Compound; Space group; Case; Theory; Volume per atom [Å³/atom]; lab value
TaSiC2; P6_3mc, No. 186; P3m1 order with 50% unlike pairs; DFT (PBE); 12; -
PtGe (platinum monogermanide); P2_13, No. 198; -; DFT (PBE); 17; PtGe (Pnma): volume = 16.08 Å³/atom (diffraction)